First-principles data

C₂H₅N₃O₃ (space group No. 9), external pressure of 3 GPa | r2SCAN+D3(BJ) | length of lattice vector a 9.280 Å | b-axis length 3.315 Å | c-axis lattice parameter 12.39 Å | density 2.088 g/cm³ | avg. NN distance r_NN 1.088 Å | distance from oxygen to the closest atom in its first coordination shell 1.025 Å; vs observed: C2H5N3O3 (Cc): a = 9.397, b = 3.673, c = 12.751 Å (single crystal, 77 K, single-crystal X-ray diffraction, on the paper's own axes)
Cu2CdGeTe4 (space group I-42m), +1.5% shear strain between [110] and [001] | CAM-B3LYP | calculated bandgap 2.91 eV
Cu₂AlInO₄ (space group No. 166) | SevenNet-l3i5 (machine-learned potential) | volume 12.2 Å³/atom
potassium hexachlorotantalate(IV) (K₂TaCl₆) (space group No. 225) | SevenNet-l3i5 (machine-learned potential) | volume 29.5 Å³/atom; vs observed: volume 27.72 Å³/atom (293 K, diffraction)
1T-silicon ditelluride, +3% strain applied along the [112̄0] axis | BEEF-vdW | density of states within about 0.2 eV of the Fermi energy 0.440 states/eV per atom | average v_F 5.016 10⁵ m/s | strain-induced change in total energy 2.263 meV per atom | uniaxial stress (tension positive) 0.755 GPa
Ti₃MoSi₂ (space group No. 42) | PET-MAD-S 1.6 (machine-learned potential) | heat of formation -0.69 eV atom⁻¹
sodium orthotantalate (Na₃TaO₄) (space group No. 121) | DFT (PBEsol) | heat of formation -2.27 eV atom⁻¹
Pd₂InTe (space group No. 187) | HSE06 hybrid DFT | density of states within about 0.2 eV of the Fermi energy 0.379 states/eV per atom | average v_F 6.388 10⁵ m/s | Hill shear modulus 30.74 GPa | Young's modulus E in the Hill approximation 84.14 GPa | elastic tensor component C11 134.8 GPa | elastic tensor component C12 98.56 GPa